DFT results

According to PBEsol, Zr2SiC (P63/mmc, No. 194) (+0.5% (0001) biaxial strain) has an atomic volume of 15.9 Å3/atom.
According to PBEsol, ZnAl5Ag12 (P-62m, No. 189) has an atomic volume of 16.0 Å3/atom.
According to rVV10, CH4N2O (Pnma, No. 62) (P = 4 GPa) has an atomic volume of 6.9 Å3/atom.
At the HSE06 level, AgPd2Sb (P4/mmm, No. 123) shows an atomic volume of 17.2 Å3/atom.
According to PET-OMat-S (machine-learned potential), Co5Pd3 (R3m) (at 5 GPa) has an atomic volume of 12.4 Å3/atom.
According to r²SCAN+D3(BJ), 2H-niobium disulfide (ε_[1-100] = +0.75%, uniaxial) has an atomic volume of 19.2 Å3/atom.
At the PET-OMat-S (machine-learned potential) level, ordered Ti2IrSi1.5Ge0.5 (Immm, No. 71) shows an atomic volume of 15.0 Å3/atom.
According to rev-vdW-DF2, NbNO2F6 (C2/m) (at 1 GPa) has an atomic volume of 13.0 Å3/atom.
At the PBEsol level, P4N6O (Pnnm, No. 58) shows an atomic volume of 13.2 Å3/atom.
At the EAM (force field) level, Mo5Ta2 (C2/m, No. 12) shows an atomic volume of 16.2 Å3/atom.
At the r2SCAN level, Mg2NiGa3 (R-3m) shows an atomic volume of 15.9 Å3/atom.
At the r2SCAN level, brookite titanium dioxide (+1.5% (001) biaxial strain) shows an atomic volume of 10.9 Å3/atom. In experiments on unstrained TiO2 (Pbca), the volume is 10.72 Å³/atom (diffraction).